{"compound": "Fe2MoO6", "space_group": "Cc", "method": "LDA+U", "spin-spiral wave vector magnitude q from the generalized Bloch theorem [° per nm]": 265}
{"compound": "ScFeAsTe", "space_group": "P3m1", "method": "r2SCAN meta-GGA", "E_FM − E_min (minimum over collinear and non-collinear orders) [meV per magnetic atom]": 129}
{"compound": "Ga₃TiS₆", "space_group": "P3̄1m", "method": "r2SCAN+rVV10", "remark": "the magnetic order is undecided", "magnetic moment [Bohr magnetons per atom]": 0.0}
{"compound": "Ta₄V₁₃Cr₃B₁₆", "space_group": "I4/m", "method": "r2SCAN meta-GGA", "V/N [Å^3/atom]": 10}
{"compound": "AlHfVO₆", "space_group": "P2₁/c", "method": "r2SCAN meta-GGA", "V/N [Å^3/atom]": 10}
{"compound": "WBO₄", "space_group": "I4₁/amd", "method": "r2SCAN meta-GGA", "V/N [Å^3/atom]": 9}
{"compound": "1T-zirconium disulfide", "method": "r2SCAN+rVV10", "K_0 [GPa]": 37, "experiment": "bulk modulus 32.7 GPa (powder, synchrotron XRD without pressure medium)"}
{"compound": "BaMn₄F₁₁", "space_group": "P2₁", "method": "r2SCAN meta-GGA", "magnetic moment [Bohr magnetons per atom]": 0.0}